Calculated properties

triclinic Al5InGa2P6As2 in P1, Cu_i^{×} center, periodic cell with 32 atoms
functional: DFT-PBEsol
calculated maximum gap around the Fermi energy: 0.589 eV
calculated energy of the lowest unoccupied state relative to the highest occupied state: 0.000 eV

hexagonal MoSSe in P-6m2, Sc_Mo center (next to 6 S), 1-in-8 replacement
functional: PBE0
remark: doubtful
calculated maximum gap around the Fermi energy: 0.559 eV
calculated energy of the lowest unoccupied state relative to the highest occupied state: 0.559 eV
net spin magnetisation per cell: 1 μ_B
observed: MoSSe (P3m1): optical gap 1.68 eV (film, 1 layer, photoluminescence)

α-aluminum(III) oxide in R-3c
functional: DFT-PBE
calculated maximum gap around the Fermi energy: 5.830 eV
calculated energy of the lowest unoccupied state relative to the highest occupied state: 5.830 eV
observed: band gap 8.8 eV (α, 300 K)

monoclinic Hf2TiS6 in C2/m, V_Hf^{×} center, periodic cell with 27 atoms
functional: DFT-HSE06
remark: doubtful: the moment doesn't fit the electron count, so bands are partly filled on this k-mesh
calculated maximum gap around the Fermi energy: 0.318 eV
calculated energy of the lowest unoccupied state relative to the highest occupied state: 0.000 eV
net spin magnetisation per cell: 3.232 μ_B
largest local spin magnetic moment μ_spin: 0.433 μ_B

elemental phosphorus, 2D slab
functional: WC
calculated maximum gap around the Fermi energy: 1.770 eV
calculated energy of the lowest unoccupied state relative to the highest occupied state: 1.770 eV

scheelite-type zirconium(IV) silicate, V_Zr^{×} center, periodic cell with 24 atoms
functional: DFT-HSE06
calculated maximum gap around the Fermi energy: 2.918 eV
net spin magnetisation per cell: 2 μ_B
largest local spin magnetic moment μ_spin: 0.856 μ_B
observed: undoped ZrSiO4 (phase not stated): band gap 6.5 eV

CdMg4S5 in Cm, neutral S vacancy (site 4 of 5), 30-atom cell
functional: DFT (LDA)
calculated maximum gap around the Fermi energy: 2.046 eV
calculated energy of the lowest unoccupied state relative to the highest occupied state: 2.046 eV

tetragonal Hf2Zr3O10 in I4/mmm, N_O center (site 3 of 3), with 10% nitrogen
functional: AM05
remark: doubtful: the moment doesn't fit the electron count, so bands are partly filled on this k-mesh
calculated maximum gap around the Fermi energy: 2.257 eV
calculated energy of the lowest unoccupied state relative to the highest occupied state: 0.000 eV